Calculated properties

Formula & Symmetry & Method & Remark & Result & observed \\
\hline
MnGa$_{4}$ & Im$\bar{3}$m, #229 & r2SCAN meta-GGA & metallic, and in good metals electrons carry most of the heat & Pugh's ratio B/G 1.34; P-wave velocity V$_{P}$ 5.26 km/s; shear wave velocity 3.22 km/s; v$_{m}$ 3.55 km/s; Debye temperature θ$_{D}$ 409 K; glass limit of κ$_{lat}$ 0.97 W/m-K & Debye temperature = 389 K (cubic PtHg4 type, calorimetric, relaxation calorimetry) \\
DyNi9In2 & P4/mbm & r2SCAN meta-GGA & - & orbital-resolved DOS at E$_{F}$ for Dy 5d (eV⁻¹ per Dy atom) 0.30; orbital-resolved DOS at E$_{F}$ for Ni 3d (eV⁻¹ per Ni atom) 0.82; orbital-resolved DOS at E$_{F}$ for In 5s (eV⁻¹ per In atom) 0.060; orbital-resolved DOS at E$_{F}$ for In 5p (eV⁻¹ per In atom) 0.25 & - \\
MoRh$_{6}$Pt & P4/mmm, #123 & r2SCAN meta-GGA & - & volume per atom 14.1 Å^3/atom & - \\
KAlTiO$_{4}$ & P31c, #159 & r2SCAN meta-GGA & - & hole effective mass m$_{h}$* in the (001) plane 8.2 m₀; hole mass parallel to the c-axis 1.3 m₀ & - \\
HfBeSi & P6$_{3}$/mmc, #194 & r2SCAN meta-GGA & - & reflectivity at 450 nm 48 %; reflectivity at 550 nm 50 %; reflectivity at 633 nm 51 %; reflectivity at 650 nm 51 % & - \\
InGa$_{2}$Se$_{4}$ & P$\bar{4}$2m, #111 & r2SCAN+rVV10 & - & perceptual lightness L* 45; colour parameter a* -2; b* -19; chroma (C*$_{ab}$) 19 & - \\
CsHf$_{2}$Cl$_{9}$ & P2/c, #13 & r2SCAN+rVV10 & - & minimum hafnium–chlorine bond distance d$_{min}$ 2.33 Å; minimum cesium–chlorine bond distance d$_{min}$ 3.57 Å & - \\
CeVI$_{6}$ & P$\bar{3}$1m, #162 & HSE06 hybrid DFT & - & calculated direct gap E$_{g}$^dir 0.58 eV & - \\
AuSn$_{2}$Se$_{4}$ & Cc, #9 & r2SCAN+rVV10 & - & reflectivity at 450 nm 34 %; reflectivity at 550 nm 33 %; reflectivity at 633 nm 32 %; reflectivity at 650 nm 32 % & - \\
Ca$_{4}$NiGa$_{3}$ & Pmm2, #25 & r2SCAN meta-GGA & metallic, and in good metals electrons carry most of the heat & Pugh's ratio B/G 1.91; P-wave velocity V$_{P}$ 4.35 km/s; shear wave velocity 2.42 km/s; v$_{m}$ 2.69 km/s; Debye temperature θ$_{D}$ 274 K; glass limit of κ$_{lat}$ 0.60 W/m-K & - \\
Ba$_{2}$Mg$_{3}$Ag$_{2}$ & C2/m, #12 & r2SCAN meta-GGA & metallic, and in good metals electrons carry most of the heat & Pugh's ratio B/G 1.97; P-wave velocity V$_{P}$ 3.28 km/s; shear wave velocity 1.81 km/s; v$_{m}$ 2.01 km/s; Debye temperature θ$_{D}$ 193 K; glass limit of κ$_{lat}$ 0.40 W/m-K & - \\
Ti$_{3}$FeIr$_{2}$ & P4/mmm, #123 & r2SCAN meta-GGA & - & elastic constant C$_{11}$ 340 GPa; elastic constant C$_{12}$ 111 GPa; elastic constant C$_{13}$ 153 GPa; elastic constant C$_{33}$ 332 GPa; elastic constant C$_{44}$ 93.9 GPa; elastic constant C$_{66}$ 84.2 GPa & - \\
TiTa$_{6}$Ru$_{5}$ & Cmmm, #65 & r2SCAN meta-GGA & - & plasma frequency 3.34 eV; root-mean-square Fermi velocity 3.23 ×10⁵ m/s; interconnect figure of merit ρλ 15.8 ×10⁻¹⁶ Ω m²; minimum unscreened plasma frequency 2.91 eV; maximum Drude plasma frequency 3.92 eV; ρλ along the most favorable axis 11.7 ×10⁻¹⁶ Ω m² & - \\
MgCo$_{3}$B$_{2}$ & P6/mmm, #191 & r2SCAN meta-GGA & - & modulus of rigidity (G) 126 GPa; Young's modulus 317 GPa; Poisson's ratio 0.26; crystal density 6.22 g/cm3; modulus of hydrostatic compression 216 GPa; universal anisotropy index A^U 0.27 & - \\
CaCr$_{2}$P$_{2}$ & I4/mmm, #139 & r2SCAN meta-GGA & - & reflectivity at 450 nm 35 %; reflectivity at 550 nm 41 %; reflectivity at 633 nm 40 %; reflectivity at 650 nm 40 % & - \\
AcPd$_{4}$Cd & F$\bar{4}$3m, #216 & r2SCAN meta-GGA & - & Re ε$_{r}$ at 633 nm wavelength 3.4; imaginary part of the dielectric constant at a wavelength of 633 nm 28 & - \\